Calculated properties

compound  space group  case  method  result  observed
tetragonal perovskite lead titanate  -  temperature: 300  Boltzmann equation in r2SCAN  mean κ_lat at room temperature obtained by solving the phonon Boltzmann equation with r2SCAN force constants 5.74 W/mK; r2SCAN phonon thermal conductivity κph in the direction of poorest heat conduction at room temperature 3.95 W/mK; maximum-to-minimum directional phonon thermal conductivity ratio at room temperature from the r²SCAN functional 1.7; mean relative phonon linewidth at room temperature (r2SCAN) 3.6 %; Wigner coherence term as a fraction of the total lattice thermal conductivity at room temperature (r2SCAN, Boltzmann transport) 6.55 %  thermal conductivity 5.03 W/(m K) (300 K)
tetragonal Al2BeSiN4  I-4  temperature: 300, grain: 20  Boltzmann equation in r2SCAN+rVV10  mean κ_lat at room temperature obtained by solving the phonon Boltzmann equation with r2SCAN force constants 137.99 W/mK; lattice thermal conductivity along the least conductive direction at room temperature (BTE, r2SCAN) 129.92 W/mK; ratio of κL in the most conductive direction to that in the least conductive at room temperature (Boltzmann transport, r²SCAN) 1.09; r2SCAN Boltzmann-equation mean phonon linewidth relative to frequency at room temperature 0.20 %; Wigner coherence term as a fraction of the total lattice thermal conductivity at room temperature (r2SCAN, Boltzmann transport) 0.08 %; orientationally averaged lattice contribution to the thermal conductivity for a crystallite size of 20 nm at room temperature (vdW-corrected r2SCAN) 20.8 W/mK  -
monoclinic TaDyPbRaO6  P2_1/c  temperature: 300  Boltzmann equation in r2SCAN  mean κ_lat at room temperature obtained by solving the phonon Boltzmann equation with r2SCAN force constants 1.33 W/mK; lattice thermal conductivity along the least conductive direction at room temperature (BTE, r2SCAN) 1.15 W/mK; ratio of κL in the most conductive direction to that in the least conductive at room temperature (Boltzmann transport, r²SCAN) 1.34; mean relative phonon linewidth at room temperature (r2SCAN) 5.4 %; r2SCAN coherence fraction κC/(κP + κC) at room temperature 41 %  -
TiGeO4  Cmmm  temperature: 300  Boltzmann equation in r2SCAN+rVV10  mean κ_lat at room temperature obtained by solving the phonon Boltzmann equation with r2SCAN force constants 22.19 W/mK; smallest principal value of the lattice thermal conductivity tensor at room temperature from r²SCAN with van der Waals interactions 16.1 W/mK; ratio of κL in the most conductive direction to that in the least conductive at room temperature (Boltzmann transport, r²SCAN) 1.95; r2SCAN Boltzmann-equation mean phonon linewidth relative to frequency at room temperature 2.10 %; Wigner coherence term as a fraction of the total lattice thermal conductivity at room temperature (r2SCAN, Boltzmann transport) 2.00 %  -
monoclinic KAsS2  C2/c  temperature: 300  Boltzmann equation in r2SCAN+rVV10  mean κ_lat at room temperature obtained by solving the phonon Boltzmann equation with r2SCAN force constants 0.53 W/mK; lattice thermal conductivity along the least conductive direction at room temperature (BTE, r2SCAN) 0.40 W/mK; ratio of κL in the most conductive direction to that in the least conductive at room temperature (Boltzmann transport, r²SCAN) 1.48; mean phonon Γ/ω (r2SCAN+vdW, 300 K) 5.5 %; wave-like tunneling fraction of the lattice thermal conductivity at room temperature from r2SCAN with van der Waals corrections 52 %  -
tetragonal silicon disulfide  -  temperature: 300  Boltzmann equation in r2SCAN  mean κ_lat at room temperature obtained by solving the phonon Boltzmann equation with r2SCAN force constants 14.50 W/mK; r2SCAN phonon thermal conductivity κph in the direction of poorest heat conduction at room temperature 13.5 W/mK; ratio of κL in the most conductive direction to that in the least conductive at room temperature (Boltzmann transport, r²SCAN) 1.23; r2SCAN Boltzmann-equation mean phonon linewidth relative to frequency at room temperature 0.54 %; Wigner coherence term as a fraction of the total lattice thermal conductivity at room temperature (r2SCAN, Boltzmann transport) 0.86 %  -
tetragonal CsAsTe  P-42_1c  temperature: 300  Boltzmann equation in r2SCAN+rVV10  mean κ_lat at room temperature obtained by solving the phonon Boltzmann equation with r2SCAN force constants 0.22 W/mK; lattice thermal conductivity along the least conductive direction at room temperature (BTE, r2SCAN) 0.14 W/mK; ratio of κL in the most conductive direction to that in the least conductive at room temperature (Boltzmann transport, r²SCAN) 1.81; mean phonon Γ/ω (r2SCAN+vdW, 300 K) 7.3 %; wave-like tunneling fraction of the lattice thermal conductivity at room temperature from r2SCAN with van der Waals corrections 54 %  -
rhombohedral ordered Ga0.5Al0.5BO3  R-3  temperature: 300, grain: 20  Boltzmann equation in r2SCAN  mean κ_lat at room temperature obtained by solving the phonon Boltzmann equation with r2SCAN force constants 20.78 W/mK; lattice thermal conductivity along the least conductive direction at room temperature (BTE, r2SCAN) 19.61 W/mK; ratio of κL in the most conductive direction to that in the least conductive at room temperature (Boltzmann transport, r²SCAN) 1.09; r2SCAN Boltzmann-equation mean phonon linewidth relative to frequency at room temperature 0.82 %; Wigner coherence term as a fraction of the total lattice thermal conductivity at room temperature (r2SCAN, Boltzmann transport) 1.65 %; mean phonon thermal conductivity κph at room temperature and 20 nm grain size calculated with the r2SCAN functional 7.6 W/mK  -
tetragonal ordered Ta0.25Nb0.75BO4  P-4m2  temperature: 300  Boltzmann equation in r2SCAN  mean κ_lat at room temperature obtained by solving the phonon Boltzmann equation with r2SCAN force constants 33.08 W/mK; r2SCAN phonon thermal conductivity κph in the direction of poorest heat conduction at room temperature 30.1 W/mK; ratio of κL in the most conductive direction to that in the least conductive at room temperature (Boltzmann transport, r²SCAN) 1.30; r2SCAN Boltzmann-equation mean phonon linewidth relative to frequency at room temperature 0.66 %; Wigner coherence term as a fraction of the total lattice thermal conductivity at room temperature (r2SCAN, Boltzmann transport) 1.69 %  -
pyrite-type CdS2  -  temperature: 300  Boltzmann equation in r2SCAN+rVV10  mean κ_lat at room temperature obtained by solving the phonon Boltzmann equation with r2SCAN force constants 3.07 W/mK; lattice thermal conductivity along the least conductive direction at room temperature (BTE, r2SCAN) 3.07 W/mK; ratio of κL in the most conductive direction to that in the least conductive at room temperature (Boltzmann transport, r²SCAN) 1.00; r2SCAN Boltzmann-equation mean phonon linewidth relative to frequency at room temperature 3.92 %; Wigner coherence term as a fraction of the total lattice thermal conductivity at room temperature (r2SCAN, Boltzmann transport) 5.97 %  -
rhombohedral rubidium thallium rhenium telluride (Rb3TlRe4Te10)  R3  temperature: 300  Boltzmann equation in r2SCAN+rVV10  mean κ_lat at room temperature obtained by solving the phonon Boltzmann equation with r2SCAN force constants 0.19 W/mK; lattice thermal conductivity along the least conductive direction at room temperature (BTE, r2SCAN) 0.19 W/mK; ratio of κL in the most conductive direction to that in the least conductive at room temperature (Boltzmann transport, r²SCAN) 1.01; mean phonon Γ/ω (r2SCAN+vdW, 300 K) 5.5 %; wave-like tunneling fraction of the lattice thermal conductivity at room temperature from r2SCAN with van der Waals corrections 63 %  -
Ag4MgCdGe2Te8  P-4  temperature: 300  Boltzmann equation in r2SCAN  mean κ_lat at room temperature obtained by solving the phonon Boltzmann equation with r2SCAN force constants 0.96 W/mK; lattice thermal conductivity along the least conductive direction at room temperature (BTE, r2SCAN) 0.91 W/mK; ratio of κL in the most conductive direction to that in the least conductive at room temperature (Boltzmann transport, r²SCAN) 1.09; r2SCAN Boltzmann-equation mean phonon linewidth relative to frequency at room temperature 4.51 %  -